Calculated properties

1. MgTa2O6 (C2/m): r2SCAN atomic volume 12 Å3/atom [measured: MgTa2O6 (P42/mnm): volume 11.38 Å³/atom (diffraction)]
2. CsRbTe (F-43m): LDA calculated bandgap energy 1.7 eV
3. Rb2CsNbSe4 (I-42m): RS-DDH calculated minimum direct band gap 4.015 eV
4. CaSc2ZrO6 (R3): r2SCAN atomic volume 13 Å3/atom